Within PET-OMat-S (machine-learned potential), Ti3NbC4 (P-43m) is found to have an incompressibility of 163 GPa. Within PET-OMat-S (machine-learned potential), Ba2FeO6Ta (P4/mmm) is found to have an incompressibility of 142 GPa. Within r²SCAN, CSi (P-6m2) is found to have an incompressibility of 205 GPa. In experiments on CSi (β (cubic), F-43m), the bulk modulus is 224 GPa. In2SSe2 (P-3m1) was studied in PET-OMat-S+D3(BJ) (machine-learned potential), where its incompressibility equals 40 GPa. Within PBEsol+D3, hexagonal CdTe is found to have an incompressibility of 46 GPa. Measurements on CdTe (4-coordinated) find a bulk modulus of 42 GPa. fcc Ir (Fm-3m) was studied in r²SCAN, where its incompressibility equals 380 GPa. Experimentally, it has a bulk modulus of 362 GPa. Within rigid-ion Morse (force field), Mg3ZnO4 (C2/m) is found to have an incompressibility of 173 GPa. Within MACE-MPA-0 (machine-learned potential), VMnB4 (Pmmm) is found to have an incompressibility of 251 GPa. O3Tc (Pm-3m) was studied in PET-MAD-S 1.6 (machine-learned potential), where its incompressibility equals 227 GPa. Within GFN1-xTB (tight binding), ordered Ge0.9Sn0.1 (R3m) is found to have an incompressibility of 67 GPa. Within Tersoff (force field), ordered Si0.5Ge0.5 (R-3m) is found to have an incompressibility of 86 GPa. Within PBEsol, CN2NbW2 (P-6m2) is found to have an incompressibility of 387 GPa. Within CHGNet 0.3.0 (machine-learned potential), Al2Sc (Fd-3m) (cell parameters taken from DyAl2) is found to have an incompressibility of 46 GPa. Within PBE, LiInS2 (P3m1) is found to have an incompressibility of 33 GPa. Within SevenNet-l3i5 (machine-learned potential), rock-salt InSe (Fm-3m) is found to have an incompressibility of 47 GPa. Experiment gives it a bulk modulus of 51.2 GPa (rock-salt, high-pressure phase, equation of state extrapolated to zero pressure, powder XRD). Within MACE-MPA-0 (machine-learned potential), NdO3Y (P3m1) is found to have an incompressibility of 130 GPa. Within r²SCAN, D022 InPd3 (input structure: variant 2 in space group I4/mmm) is found to have an incompressibility of 161 GPa. BeMgO2 (P3m1) was studied in PBEsol, where its incompressibility equals 151 GPa. InLi2Pb (P4/mmm) was studied in PET-OMAD-S (machine-learned potential), where its incompressibility equals 33 GPa. Within optB88-vdW, Ge4SSeTe2 (Pm) is found to have an incompressibility of 34 GPa. Within r²SCAN+rVV10, galena (PbS) (Fm-3m) (started as R3m) is found to have an incompressibility of 61 GPa. In the lab, it shows a bulk modulus of 62 GPa (298 K, adiabatic). LiMoTa2 (Fm-3m) was studied in PET-OMAD-S (machine-learned potential), where its incompressibility equals 168 GPa. Within LDA, O3PbRu (Pm-3m) (remark: doubtful) is found to have an incompressibility of 219 GPa. When O3PbRu (orthorhombic perovskite Pbnm, Pnma) is measured, the bulk modulus is 189.8 GPa (powder, 300 K, synchrotron XRD in diamond anvil cell). Within MACE-MPA-0 (machine-learned potential), GaP (P63mc) (cell parameters taken from InP) is found to have an incompressibility of 19 GPa. Experimentally, unstrained GaP (zincblende, F-43m) has a bulk modulus of 88.7 GPa. Fe2HfO6Pb (R3) was studied in SevenNet-l3i5 (machine-learned potential), where its incompressibility equals 122 GPa. C2HfSc (R-3m) was studied in SevenNet-0 (machine-learned potential), where its incompressibility equals 216 GPa. CaIn3NaP4 (P-43m) was studied in PBE, where its incompressibility equals 48 GPa. BaCsI3 (Pm-3m) was studied in SevenNet-0+D3(BJ) (machine-learned potential), where its incompressibility equals 29 GPa. NaLiSiH6 (F-43m) was studied in PBE, where its incompressibility equals 30 GPa. Within PET-OMat-S (machine-learned potential), Cd2S3Sn2Te (P3m1) is found to have an incompressibility of 33 GPa. Within revPBE, FeIP (Pmn21) is found to have an incompressibility of 86 GPa. Within LDA, Fe (Im-3m) (initial space group Fmmm, No. 69) (remark: doubtful) is found to have an incompressibility of 248 GPa. Experiment gives it a bulk modulus of 165 GPa.